Computed values

A (001)-oriented film of WSi2 (about 12 Å thick, with As for the outermost Si) was studied in PBE, where its theoretical band gap equals 0.00 eV. Within PBEsol+D3(BJ), a two-dimensional crystal of InTe [R3m] (1 layer) is found to have a theoretical band gap of 1.56 eV. In the lab, InTe (P63/mmc) shows a band gap of 2.1 eV (film, 1 layer, scanning tunnelling spectroscopy). Within HSE06@PBE, a (11-20)-oriented surface of Sn2GeSeTe2 [P3m1] (8.5 Å film) is found to have a theoretical band gap of 1.13 eV. Within HSE06@PBE, a two-dimensional crystal of ordered Hf0.5Zr0.5S2 [C2/m] (1 layer) is found to have a theoretical band gap of 2.03 eV. ordered In0.2Ga0.6Al0.2P0.8As0.2 [Cm] was studied in B3LYP, where its theoretical band gap equals 2.59 eV. YIn2Cu3O6 [C2/m] was studied in PBEsol, where its theoretical band gap equals 1.11 eV. Within revPBE, CdPbSSe [I-4m2] (remark: doubtful: the gap is so narrow that the bands may be crossed or inverted) is found to have a theoretical band gap of 0.07 eV. Within HSE06@PBE, MgZn5O6 [P31m] is found to have a theoretical band gap of 2.86 eV. Within PBEsol, ordered PbHf0.5Zr0.5O3 [Imm2] is found to have a theoretical band gap of 2.59 eV. TlAgAl2F8 [I4/mmm] was studied in GW (G0W0 from PBE), where its theoretical band gap equals 5.74 eV. Within PBE, Y2Sc2InN5 [I4/mmm] is found to have a theoretical band gap of 0.35 eV. The (100) surface of Pb4Se3Te [C2/m] (21.4 Å film) was studied in r2SCAN, where its theoretical band gap equals 0.82 eV. Within PBEsol, a (110)-oriented surface of zinc-blende HgS (8.3 Å film) is found to have a theoretical band gap of 0.71 eV. In experiments on HgS (F-43m), the optical gap is 0.54 eV (film, absorption edge from transmission and reflection). The (110) surface of rock-salt ScN [Fm-3m] (9.5 Å film) was studied in revPBE, where its theoretical band gap equals 0.41 eV. Measurements on bulk ScN (Fm-3m) find a band gap of 0.9 eV. Within PBE+D3(BJ), the (10-10) surface of PbCdS2 [R-3m] (6.9 Å film) is found to have a theoretical band gap of 1.22 eV. A (110)-oriented surface of beta-CoAl (22.2 Å film) was studied in PBEsol, where its theoretical band gap equals 0.00 eV. Experiment gives bulk CoAl (Pm-3m) a band gap of 0 eV (metallic, no gap).